Simulation summary

Within optB88-vdW, tetragonal ordered Sc0.5In0.5N (#123) (under uniaxial strain of +0.75% in the [001] direction) is found to have an elastic strain energy of 0.434 meV/atom and a uniaxial stress σ (positive in tension) of 1.526 GPa.

1T-PtSe2 ((0001)-plane biaxial strain: +2.4%) was studied in r2SCAN+rVV10 (remark: doubtful: it relaxed to a cell whose proportions differ from the given one's by over 8%), where its mean atomic volume equals 21 Å³/atom. Measurements on unstrained PtSe2 (P-3m1) find a volume of 20.18 Å³/atom (diffraction).

Within SevenNet-l3i5 (machine-learned potential), hexagonal ordered Ru2Si0.5Ge0.5 (#187) is found to have a mean atomic volume of 14 Å³/atom.

trigonal HfNbSe2Te2 (#156) was studied in PBE+D3(BJ), where its ΔEf equals -0.8 eV per atom.

Within r²SCAN, CoPt (Pm-3m) is found to have a N(E) within ~0.2 eV of EF of 0.772 states/eV per atom, a Fermi velocity averaged over the Fermi surface of 4.396 10⁵ m/s, a spin polarization near the Fermi level of -77.22 % and a maximum local spin moment of 2.214 μ_B. Measurements on CoPt (P4/mmm) find an ordered moment of 1.7 μB (powder, for Co, neutron diffraction).

Within GGA-PBEsol, cubic ClF6K2Pb (#225) (P = 0.5 GPa) is found to have a N(E) within ~0.2 eV of EF of 0.776 states/eV per atom.

rock-salt PbTe (Fm-3m) (-0.5% biaxial strain in the (001) plane) was studied in GFN1-xTB (tight binding), where its elastic strain energy equals 1.475 meV/atom and its average of the two in-plane principal stresses (tension taken as positive) equals -1.580 GPa.

Within r²SCAN, Ge3Si3N8 (P-6) (+2.4% biaxial strain in the (0001) plane) is found to have a ⟨ε∞⟩ of 4.489.

Within GGA-PBEsol, GaAl2 (I4/mmm) (at 2.5 GPa) is found to have a N(E) within ~0.2 eV of EF of 0.386 states/eV per atom.

monoclinic Bi2MnSe4 (#12) ((001)-plane biaxial strain: -0.5%) was studied in PET-OMat-S (machine-learned potential), where its mean atomic volume equals 27 Å³/atom.

tetragonal C2MoTa (#123) was studied in GGA-PBE, where its compression modulus equals 327 GPa.

trigonal Al2CNZr4 (#164) was studied in PET-OMAD-S (machine-learned potential), where its mean atomic volume equals 16 Å³/atom.

monoclinic AsBi2Ga2In (#8) was studied in r²SCAN, where its mean atomic volume equals 31 Å³/atom.

Within GGA-PBE, tetragonal CuNiRu (#107) is found to have a ΔEf of 0.2 eV per atom.

Within GGA-PBEsol, cubic ordered Ge2.5Si0.5N4 (#216) (under uniaxial strain of +3% in the [111] direction) is found to have an elastic strain energy of 13.95 meV/atom and a uniaxial stress σ (positive in tension) of 15.32 GPa.

Within GGA-PBE, Ba2Sn3 (Immm) is found to have a mean atomic volume of 37 Å³/atom.

Within MEAM (force field), 4H-CSi ((0001)-plane biaxial strain: -1.5%) is found to have an elastic strain energy of 9.143 meV/atom and an average of the two in-plane principal stresses (tension taken as positive) of -9.461 GPa.

Within r2SCAN+rVV10, FeI2 (P-3m1) (+1% uniaxial strain along [11-20]) is found to have a lattice parameter a of 4.004 Å, a c of 6.714 Å, a mass density of 5.483 g/cc, an average nearest-neighbor distance ⟨dNN⟩ of 2.810 Å, a minimum first-shell coordination distance d_min of I of 2.810 Å and a longest I bond length in the first coordination shell of 2.825 Å. As measured, unstrained FeI2 (CdI2 type, P-3m1) has a = 4.05 Å. As measured, unstrained FeI2 (P-3m1) has a density of 5.315 g/cm³.

cubic Cd2Mg (#227) was studied in GGA-PBE, where its compression modulus equals 46 GPa.

tetragonal FeO2Pb (#123) was studied in LDA, where its DOS at the Fermi level equals 0.990 states/eV per atom, its Fermi velocity averaged over the Fermi surface equals 1.771 10⁵ m/s, its spin polarization near the Fermi level equals -88.54 % and its maximum local spin moment equals 3.596 μ_B.

LaAl2ScO6 (P3m1) was studied in HSEsol, where its theoretical electronic band gap equals 4.3 eV.

monoclinic ReW7 (#12) was studied in r²SCAN, where its mass density equals 19.39 g/cc, its average nearest-neighbor distance ⟨dNN⟩ equals 2.732 Å, its lattice parameter a equals 5.466 Å, its cell parameter along the b axis equals 8.937 Å, its β (conventional cell) equals 109.5 deg and its average nearest-neighbor distance at the 8-coordinate Re site equals 2.739 Å.

orthorhombic F6InNiRb (#74) was studied in PBE+U, where its ΔEf equals -2.8 eV per atom.

Within GGA-PBE, orthorhombic AgIn4 (#68) is found to have a mean atomic volume of 26 Å³/atom.

Within MACE-MPA-0+D3(BJ) (machine-learned potential), hexagonal HgO (+1.5% axial strain along [1-100] at fixed cross-section) is found to have an elastic strain energy of 0.703 meV/atom and a uniaxial stress σ (positive in tension) of 0.864 GPa.

tetragonal Co2NiSi6 (#139) was studied in GGA-PBE, where its lattice parameter a equals 3.797 Å, its c equals 16.13 Å, its mass density equals 4.926 g/cc, its average nearest-neighbor distance ⟨dNN⟩ equals 2.313 Å, its minimum first-shell coordination distance d_min of Ni equals 2.345 Å and its longest Ni bond length in the first coordination shell equals 2.345 Å.

Within Stillinger-Weber (force field), tetragonal ordered Hg0.8Zn0.2Se (#119) is found to have an arithmetic mean of the Voigt and Reuss shear moduli of 19.89 GPa, a VRH-averaged elastic modulus E of 53.16 GPa, an elastic modulus C11 of 85.98 GPa, an elastic modulus C12 of 34.53 GPa, an elastic modulus C13 of 43.09 GPa and an elastic modulus C33 of 74.13 GPa.

monoclinic Ge3O8Ti (#10) (in the Ge3SiO8 lattice) was studied in HSE, where its theoretical electronic band gap equals 3.3 eV.

Within LDA, hexagonal CuInSn2 (#187) is found to have a mean atomic volume of 23 Å³/atom.

Within rSCAN, CaIn2 (P63/mmc) is found to have a mean atomic volume of 27 Å³/atom.

Within GGA-PBEsol, TiMo2SnTe8 (C2/m) is found to have an average nearest-neighbor distance at the 3-coordinate Te site of 2.784 Å.

hexagonal As3La3PbS (#187) was studied in MACE-MPA-0 (machine-learned potential), where its mean atomic volume equals 33 Å³/atom.